With LDA, we obtain for a Sn$_\text{Si}$ center in ε-FeSi-type NiSi (1 out of 16) a density of states within about 0.4 eV of the Fermi energy of 0.370 states/eV per atom.
With r²SCAN, we obtain for Cd$_{3}$Zn$_{3}$NiMn in Amm2 a density of states within about 0.4 eV of the Fermi energy of 0.354 states/eV per atom, a degree of spin polarisation around E$_{F}$ of -15.02 % and a max. atomic spin moment m$_{s}$ of 3.774 Bohr magnetons.
Calculations on a Ta$_\text{Ti}^{×}$ center (site 3 of 3) in WTaTi$_{3}$C$_{5}$ in R3m (40-atom cell, μ$_{i}$ = μ$_{i}$(pure element)) with PBEsol yield a defect formation enthalpy ΔH$_{f}$ of 0.71 eV.
Calculations on the (110) surface of Bi$_{2}$Sr$_{3}$O in Cmcm (thickness t = 3.8 Å) with r2SCAN+D3(BJ) yield a density of states within about 0.2 eV of the Fermi energy of 1.113 states/eV per atom.
With HSE06, we obtain for a H$_\text{i}^{×}$ center in Ba$_{2}$SeH$_{2}$ in P-3m1 (30-atom cell, μ$_{i}$ = μ$_{i}$(pure element)) (remark: doubtful: it includes the strain energy of another functional's geometry) a defect formation enthalpy ΔH$_{f}$ of 2.30 eV.
With PET-OMat-S (machine-learned potential), we obtain for Rh$_{4}$Ta in I4/mmm a bulk elastic modulus of 231 GPa.
With PBEsol, we obtain for the (11-20) surface of VNb$_{2}$TaN$_{4}$ in P3m1 (thickness t = 7.2 Å) a work function of 4.17 eV.
Calculations on a V$_\text{Mg}^{×}$ center in Mg$_{2}$Ba$_{2}$Sb$_{2}$O in P6$_{3}$/mmc (supercell size: 42 atoms) with r²SCAN yield an average displacement of first-nearest-neighbor atoms away from the defect site of 0.309 Å and a maximum host-atom displacement of 0.309 Å.
With HSE06, we obtain for the (110) surface of Ga$_{2}$Ni$_{5}$Pt$_{2}$ in C2/m (thickness t = 13.5 Å) (remark: doubtful: it includes the strain energy of another functional's geometry) a surface energy of 2.07 J m⁻².
With r2SCAN+D3(BJ)-ATM, we obtain for a Se$_\text{S}$ center (next to 2 Te and 1 Zr) in a sheet of ZrTeS$_{4}$ (1 out of 48) (remark: doubtful: the cells may differ in a second way, such as a distortion that only some of them made, so their differences needn't come from the stated change) an electron affinity of 4.75 eV.
With r²SCAN, we obtain for SrZnSn2 in P21/m a density of states within about 0.4 eV of the Fermi energy of 0.230 states/eV per atom.
With r²SCAN, we obtain for an O$_\text{F}$ center (site 4 of 5) in VZr$_{2}$NaF$_{11}$ in C2/m (1 out of 22) a substitution energy E$_{sub}$ of 1.67 eV.
With r2SCAN+rVV10, we obtain for a sheet of InGaS2 in Cm (3 layers) (remark: doubtful) a VBM depth below vacuum of 5.60 eV.
With SevenNet-0 (machine-learned potential), we obtain for Ge$_{4}$SnSiN$_{8}$ in R3m an average volume per atom of 10.5 Å3/atom.
With TASK, we obtain for Cu$_{2}$AuPd$_{2}$ in C2/m a density of states within about 0.2 eV of the Fermi energy of 0.294 states/eV per atom.
Calculations on a two-dimensional structure of Nb$_{2}$CSSe in P3m1 (2 ML) with r2SCAN+D3(BJ) (remark: doubtful) yield a work function of 5.16 eV.
Calculations on a Ga$_\text{Ni}^{×}$ center (site 2 of 3) in GaNi$_{4}$La$_{2}$Si$_{3}$ in P-4m2 (supercell size: 30 atoms) with HSE06 yield a density of states within about 0.4 eV of the Fermi energy of 0.446 states/eV per atom.
Calculations on a Ca$_\text{Rb}$ center in MgRb$_{2}$CsBr$_{5}$ in Immm (1 out of 8) with PBEsol (remark: doubtful) yield a cell spin magnetic moment of 0.250 Bohr magnetons and a max. atomic spin moment m$_{s}$ of 0.035 Bohr magnetons.
Calculations on a Nb$_\text{Mg}$ center in zinc-blende MgSe (1 out of 27) with PET-OMat-S (machine-learned potential) yield a substitution energy E$_{sub}$ of 3.44 eV.
Calculations on In$_{3}$Pt$_{2}$Y$_{2}$ in C2/m with v2-sregTM yield a density of states within about 0.2 eV of the Fermi energy of 0.702 states/eV per atom.
Calculations on a neutral Ti-on-Mo antisite in Ti4MoC4N in R-3m (40-atom cell) with HSE06 yield a density of states within about 0.4 eV of the Fermi energy of 0.242 states/eV per atom.
Calculations on B2 ZnRh with r²SCAN yield a unit cell dimension a of 2.985 Å, a ρ$_{calc}$ of 10.51 g/cm3, an average nearest-neighbor distance of 2.585 Å and a shortest interatomic distance d$_{min}$ of 2.585 Å. Measurements on it find a = 3.009 Å (X-ray diffraction).
With HSE06, we obtain for Al$_{3}$Cu$_{7}$ in C2/m a density of states within about 0.2 eV of the Fermi energy of 0.213 states/eV per atom.
With r²SCAN, we obtain for the (010) surface of Ag$_{2}$GeSSe$_{2}$ in Cmc2$_{1}$ (thickness t = 7.1 Å) a VBM depth below vacuum of 5.69 eV.